DFT results

According to DFT-PBEsol, orthorhombic cesium selenide (Cs$_{2}$Se) in Pnma (P21/c starting geometry) has a V/N of 42.7 Å³ per atom.
According to MACE-MPA-0 (machine-learned potential), hexagonal Co$_{3}$Zr$_{3}$Ge$_{2}$Si in P-6 has a V/N of 15.4 Å³ per atom.
At the PBEsol+U level, RuFeSe4 in P2/m shows a V/N of 17.3 Å³ per atom.
According to rev-vdW-DF2, alpha-MoO3 in Pnma has a V/N of 12.8 Å³ per atom. In the lab, MoO3 (Pnma) shows a volume of 12.69 Å³/atom (diffraction).